DFT results

r2SCAN gives monoclinic Fe4Ga2O9 (iron gallium oxide) [C2/m, #12] an E_f of -1.8 eV/atom. r2SCAN+rVV10 gives monoclinic TiMo6Te6 (titanium molybdenum telluride) [C2/m, #12] an E_f of -0.3 eV/atom. As measured, FePt (P4/mmm) has a formation enthalpy of -45.9 kJ/mol (give or take 0.02). r2SCAN predicts that fct iron platinum has an E_f of -0.3 eV/atom. r2SCAN gives orthorhombic SrHf2CoP4 (strontium hafnium cobalt phosphide) [Cmmm, #65] an E_f of -0.9 eV/atom. r2SCAN predicts that tetragonal MoMn3C (molybdenum manganese carbide) [P-4m2, #115] has an E_f of 0.2 eV/atom. As measured, TiCo (Pm-3m) has a formation enthalpy of -82.6 kJ/mol (298 K, direct synthesis calorimetry). r2SCAN gives B2 TiCo [Pm-3m, #221] (non-spin-polarized) an E_f of -0.2 eV/atom. r2SCAN+U+rVV10 predicts that BiMo2O7 [P21/m] has an E_f of -1.8 eV/atom. r2SCAN+U gives Ti2VO6 [Cc] an E_f of -3.0 eV/atom. r2SCAN+U predicts that Sr3VO5 [I-42d] has an E_f of -3.0 eV/atom. r2SCAN predicts that Bi2GeSe5 [Pnma] has an E_f of -0.4 eV/atom. r2SCAN gives cubic Co-Pd-Zn compound CoPd3Zn4 [Im-3m, #229] (non-spin-polarized) an E_f of -0.4 eV/atom. r2SCAN predicts that CaAg2HfO4 [P2/c] has an E_f of -2.3 eV/atom.